DFT-r2SCAN run on simple cubic Ge (Pm-3m), (001) surface, 13.5 Å film finished: WF = 4.5 eV [experimental value: Ge (diamond, Fd-3m): work function 4.7 eV ((001) face, UPS)]
DFT-PBEsol run on fluorite-type PtAl2 (Fm-3m), (110) surface, 10.4 Å film finished: WF = 4.6 eV
MS2 run on 4H-Cu (0001), 14.5 Å film (remark: doubtful: the k-mesh, or the interpolation on it, may be too coarse) finished: WF = 4.9 eV [experimental value: Cu (Fm-3m): work function 4.5 eV (approximate value)]
DFT-PBE run on Mo1 Pt1, (100) surface slab, about 9 Å thick ({0001} on the underlying hexagonal axes), with Ni for the outermost Mo finished: WF = 4.8 eV